DFT results

- orthorhombic PVO4 in Cmcm, orthorhombic, -3.6% uniaxial strain along [100]: PBE (remark: not the ground state) a 5.071 Å, length of lattice vector b 8.011 Å, cell length c 6.523 Å, crystallographic density D_x 3.658 g cm⁻³, avg. NN distance r_NN 1.612 Å, shortest V–neighbor distance in the first coordination shell 1.933 Å; vs experiment: PVO4 (Cmcm): a = 5.232, b = 7.774, c = 6.285 Å (diffraction, on the paper's own axes)
- wurtzite GaP in P63mc, +5.4% shear strain between [0001] and [11-20]: PBEsol lowest ω_opt(Γ) (< 0 if imaginary) 74.14 cm-1